Formula	Symmetry	System	experiment	Theory	Remark	Result
ε-NTa (10-10) surface	P-62m	6.0 Å film	NTa (phase not stated): work function 4.3 eV (film, approximate, gate metal)	PW91	-	WF 3.3 eV
Ge2HfSi2Zr	F222	-	-	PBE	-	density of states within about 0.4 eV of the Fermi energy 0.318 states/eV per atom
ordered Ge1.5Si1.5N4	Pm	neutral V_N (site 6 of 8), 28-atom cell	-	PBE	-	average outward relaxation of the first-neighbor shell around the defect -0.056 Å; largest displacement of a host atom 0.142 Å
CdO3Zn2	P6_3mc	-	-	r2SCAN	-	calculated largest E_g near the Fermi energy 0.544 eV; calculated energy of the lowest unoccupied state relative to the highest occupied state 0.544 eV
SnSiGe2	P-4m2	-	-	LDA	-	enthalpy of mixing ΔH_mix from the F-43m end members SiGe and SnGe 38.97 meV/atom
Cd2O6SnTi	R3	-	-	HSE06	-	calculated energy gap 3.8 eV
tetragonal zircon BiO4V	I4_1/amd	-	volume 14.63 Å³/atom (diffraction)	r2SCAN	-	volume 14 Å³ per atom
Bi2Sb2Se3Te3	Pm	sheet, 1 layer	-	PBE+rVV10L	-	calculated minimum direct band gap 1.038 eV
OSZn2 (110) surface	P4/mmm	9.5 Å film	-	PBEsol	-	CBM depth below vacuum 4.9 eV
Ag2CuSn	Pmm2	-	-	PBEsol	-	bulk modulus 108 GPa
GeO4Zr (010) surface	Cmmm	6.7 Å film	-	PBEsol	-	ionisation energy 7.5 eV
GeHfO8SiZr	I-4	-	-	B3LYP	-	calculated energy gap 6.4 eV
Al2As3Ga2Sb (11-20) surface	R3m	8.3 Å film	-	r2SCAN	-	CBM depth below vacuum 4.0 eV
GaLiO2	P4/mmm	-	GaLiO2 (Pna21): volume 10.75 Å³/atom (diffraction)	PBE	-	volume 9 Å³ per atom
CSi2 (110) surface	Imma	6.4 Å film	-	PBEsol	-	CBM depth below vacuum 4.9 eV
W4S3O5	-	neutral O vacancy (site 4 of 4) in a sheet, 36-atom cell	-	PBEsol	doubtful	CBM depth below vacuum 4.3 eV
Al5GaP6	Pmm2	-	-	LDA	-	ΔE_f -0.6 eV per atom
B2 AlRu (110) surface	Pm-3m	8.4 Å film	-	PBE	-	WF 4.8 eV
GeNiPtSi (010) surface	P2_1/m	5.3 Å film	-	PBEsol	-	WF 4.7 eV
metacinnabar (HgS)	-	(110) surface, 18.7 Å film	-	PBEsol	-	nearest-neighbor distance averaged over all atoms 2.508 Å; vertical distance between the film's topmost and bottommost nuclei 16.97 Å; shortest interatomic contact 2.470 Å
SnGeSeTe	R3m	neutral Sn-on-Ge antisite, 28-atom cell	-	HSE06@PBE	doubtful: the step to a band edge, which was taken from another method's bands, may not hold here	calculated energy of the lowest unoccupied state relative to the highest occupied state 0.067 eV
In2Ni3Sb2	Cm	-	-	PBEsol	-	density of states within about 0.4 eV of the Fermi energy 0.485 states/eV per atom
ordered W0.25Mo0.75Te2	P-6m2	neutral W_Mo (site 1 of 2), 36-atom cell, from the pure elements	-	rev-vdW-DF2	-	defect formation energy 0.6 eV
HfN6Ti4Zr	C2	-	-	SCAN	-	calculated energy gap 0.0 eV
GaSBr	Pmmn	sheet, 1 layer	-	LDA	-	ionisation energy 6.6 eV
ordered AlSe0.5S0.5	P-6m2	Hg_Al (next to 1 Al and 3 S), 1 in 16	-	LDA	doubtful: it includes the strain energy of another functional's geometry	substitution energy 1.7 eV
MoN	P6_3/mmc	-	-	LDA	-	density of states within about 0.2 eV of the Fermi energy 0.385 states/eV per atom
MgZnTe2	P-4m2	-	-	RPBE	-	hole conductivity effective mass (directional harmonic mean) 0.303 m0; enthalpy of mixing ΔH_mix from the F-43m end members ZnTe and MgTe 15.16 meV/atom
HfO6SiSn	P2	-	-	MACE-MPA-0 (machine-learned potential)	-	ΔE_f -2.6 eV per atom
Pb4Se5Sn (100) surface	I4/mmm	8.6 Å film	-	MACE-MPA-0 (machine-learned potential)	-	surface energy 0.2 J m⁻²
cubic NZr (001) surface	-	15.9 Å film	-	PBE	doubtful: it includes the strain energy of another functional's geometry	surface energy 1.4 J m⁻²
CNNbTa (100) surface	Imm2	6.0 Å film	-	PBE	-	calculated energy gap 0.0 eV